Simulation summary

## Sm<sub>3</sub>Ir<sub>4</sub>Ga<sub>4</sub> [Immm]
DFT (PBE) results
volume per atom: 19.4 Å^3/atom

## cobalt(III) fluoride (CoF<sub>3</sub>) [C2/c]
r2SCAN+U results
volume per atom: 12.0 Å^3/atom
observed: CoF3 (R-3c): volume = 12.09 Å³/atom (diffraction)

## titanite-type CaGe2O5 [C2/c]
DFT (r2SCAN) results
volume per atom: 11.4 Å^3/atom
observed: CaGe2O5 (P1): volume = 11.28 Å³/atom (diffraction)

## calcium hafnate (CaHfO<sub>3</sub>) [Pnma]
r2SCAN+rVV10 results
volume per atom: 11.8 Å^3/atom

## NaHfI<sub>5</sub> [Fddd]
DFT (r2SCAN) results
volume per atom: 42.6 Å^3/atom

## Ba<sub>3</sub>TiO<sub>5</sub> [I4/mcm]
DFT (r2SCAN) results
volume per atom: 17.7 Å^3/atom

## KZnGaAs<sub>2</sub> [P3m1]
DFT (r2SCAN) results
volume per atom: 24.1 Å^3/atom

## ordered GeTe<sub>0.5</sub>Se<sub>0.5</sub> [R3m]
r2SCAN+D4 results
volume per atom: 25.5 Å^3/atom

## Sr<sub>3</sub>CdTa<sub>8</sub>O<sub>24</sub> [P2]
hybrid DFT (HSE06) results
volume per atom: 13.3 Å^3/atom

## Rb3VF6 [R-3m]
r2SCAN+U results
volume per atom: 19.4 Å^3/atom

## Ca<sub>2</sub>NbMoO<sub>6</sub> [P2<sub>1</sub>/c]
DFT (r2SCAN) results
volume per atom: 12.1 Å^3/atom

## Na<sub>2</sub>FeInO<sub>4</sub> [P2/m]
DFT (r2SCAN) results
volume per atom: 11.5 Å^3/atom

## Cs3AgCl4 [I-43m]
DFT (r2SCAN) results
volume per atom: 34.4 Å^3/atom

## KMo<sub>2</sub>F<sub>6</sub> [I4/mmm]
r2SCAN+U results
volume per atom: 17.5 Å^3/atom

## YPt<sub>2</sub>Ge [P6<sub>3</sub>/mmc]
r2SCAN+rVV10 results
volume per atom: 18.4 Å^3/atom

## VPO4·H2O [C2/c]
r2SCAN+U results
volume per atom: 9.7 Å^3/atom

## TlWSbO<sub>6</sub> [Ima2]
DFT (r2SCAN) results
volume per atom: 15.2 Å^3/atom

## Na<sub>2</sub>CdSe<sub>2</sub> [P3m1]
r2SCAN+rVV10 results
volume per atom: 24.6 Å^3/atom

## Na<sub>2</sub>BeC<sub>4</sub> [P4<sub>2</sub>/nmc]
DFT (PBEsol) results
volume per atom: 13.6 Å^3/atom

## barium bromoiodide (BaIBr) [Pnma]
hybrid DFT (HSE06) results
volume per atom: 37.9 Å^3/atom

## LuAlWO<sub>6</sub> [P312]
hybrid DFT (HSE06) results
volume per atom: 11.4 Å^3/atom

## LiSiBO<sub>4</sub> [P3<sub>1</sub>21]
DFT (r2SCAN) results
volume per atom: 9.9 Å^3/atom
observed: LiSiBO4 (I-4): volume = 9.29 Å³/atom (diffraction)

## BaCrSe<sub>2</sub> [P4/nmm]
DFT (PBE) results
volume per atom: 27.6 Å^3/atom

## Hf<sub>9</sub>C<sub>8</sub> [P-3m1]
DFT (r2SCAN) results
volume per atom: 13.2 Å^3/atom